According to r²SCAN, a neutral missing In atom (site 1 of 2) in Al3Ga3In2Sb8 (P1) (32-atom cell) has a mean outward relaxation of the nearest neighbours around the defect of -0.297 Å and a maximum host-atom displacement Δr_max of 0.392 Å.

In experiments on Cd0.25Zn0.75S (alloy, P63mc), the band gap is 3.2 eV (film, optical absorption). At the HSE level, CdS4Zn3 (Pmn21) shows a calculated E_g (direct) of 2.899 eV.

At the PBE0-1/3 level, a neutral missing Mg atom in KMg2NaP2 (P4mm) (24-atom cell) (remark: doubtful: the moment doesn't fit the electron count, so bands are partly filled on this k-mesh) shows a calculated widest band gap in the vicinity of the Fermi level of 1.103 eV, a calculated occupied-unoccupied gap of 0.000 eV, a total spin magnetic moment of the cell of 1.75 μ_B and a largest local magnetic moment (spin contribution) of 0.341 μ_B.

At the r²SCAN level, the (1 0 1) Cu4RhZn5 surface (P4/mmm) (5.8 Å film) shows an average distance from each atom to its closest neighbor of 2.470 Å, a geometric slab thickness excluding atomic radii of 5.591 Å and a shortest interatomic distance of 2.416 Å.

At the HSE level, the (010) surface of IrCo5 (Cm) (5.1 Å film) shows a work function of 4.48 eV.

At the HSE level, HfIrRhSn (I-4m2) (remark: doubtful) shows a mean density of states in a window of roughly ±0.4 eV centred on E_F of 0.136 states/eV per atom.

According to r²SCAN, Co4Nb3P4Ta (Pm) has a mean Ta–neighbor distance (13 nearest neighbors) of 2.736 Å and a mean Nb–neighbor distance (13 nearest neighbors) of 2.742 Å.

At the GGA-PBEsol level, the (1 0 0) AgBaBi surface (P4/nmm) (7.5 Å film) shows an E_vac − E_VBM of 3.35 eV.

At the GGA-PBEsol level, a substitutional Cu impurity at the Co site (site 2 of 2) in Co3Pd (I4/mmm) (6.67% Cu) shows a mean density of states in a window of roughly ±0.4 eV centred on E_F of 1.050 states/eV per atom, a spin polarisation near the Fermi level of -67.42 %, a total spin magnetic moment of the cell of 25.98 μ_B and a largest local magnetic moment (spin contribution) of 1.800 μ_B.

According to LDA, the (1 0 0) BCoLaN surface (P4/nmm) (16.6 Å film) (remark: doubtful: it includes the strain energy of another functional's geometry) has a surface energy σ of 2.11 J/m^2.

According to GGA-PBEsol, a substitutional Cd impurity at the Au site in Au2Cu (I4/mmm) (1 in 18) (remark: doubtful) has a ΔE_sub of -0.21 eV.

At the r²SCAN level, a neutral missing H atom (6-fold site) in H4La2Po (R-3m) (49-atom cell, from the pure elements) shows a formation enthalpy of 1.06 eV.

At the r²SCAN+D3(BJ) level, Sb substituting for Te in Mo3S3Se2Te (P3m1) (1 in 4) shows a ΔE_sub of 0.90 eV.

According to HSE, Lu2Te3 (R-3) has a calculated E_g (direct) of 1.965 eV.

At the GGA-PBEsol level, Br2CsFSn (P21/m) shows a wavenumber of the lowest-lying optical phonon at the Brillouin zone centre (negative if imaginary) of 31.86 cm-1.

At the PET-MAD-S 1.6 (machine-learned potential) level, CaGa2Pt2 (P4/nmm) shows a ΔE_f of -0.94 eV per atom.